Simulation summary

orthorhombic SnGeO4 (Cmmm), +3% uniaxial strain along [001]
functional: GGA-PBEsol
E(ε) − E(0): 9.325 meV/atom
σ (uniaxial, tension positive): 9.179 GPa

trigonal YLuO3 (yttrium lutetium oxide) (P3m1), +2% biaxial strain in the (11-20) plane
functional: GGA-PBE
E(ε) − E(0): 6.031 meV/atom
average in-plane stress (σ_xx + σ_yy)/2 (tensile > 0): 3.809 GPa

L12-ordered Fe3Pt, +2% biaxial strain in the (001) plane, other dimensions held
functional: GGA-PBEsol
magnetic moment per atom: 2.14 Bohr magnetons per atom
lab value: unstrained Fe3Pt (Cu3Au (L1_2) type, ordered, Pm-3m): saturation moment per atom 2.2 μB (extrapolated to 0 K, magnetization)

B1 cadmium(II) sulfide
functional: optB88-vdW
Debye characteristic temperature from elastic data: 305.3 K
lab value: CdS (P63mc): Debye temperature 219 K

orthorhombic ZrNiSi2 (zirconium nickel silicide) (Pmn21), -1.6% biaxial strain in the (001) plane
functional: DFT-LDA
average volume per atom: 13.5 Å3/atom

orthorhombic SnSiO4 (Pmn21), -0.5% biaxial strain in the (001) plane
functional: vdW-DF-C09
hole effective mass (harmonic mean over directions): 1.758 mₑ
E(ε) − E(0): 0.587 meV/atom
average in-plane stress (σ_xx + σ_yy)/2 (tensile > 0): -1.870 GPa

tetragonal silicon dioxide (I4/mmm), -1% uniaxial strain along [100]
functional: WC
theoretical E_g (direct): 6.656 eV
lab value: unstrained SiO2 (P42/mnm): optical gap 8.75 eV (single crystal, 290 K, optical absorption threshold)

hexagonal Hf-Ti compound HfTi3 (P-6m2), on the lattice of HfZr3
functional: DFT-LDA
DOS near E_F (about ±0.2 eV): 1.286 states/eV per atom
avg. Fermi velocity v_F: 2.218 10⁵ m/s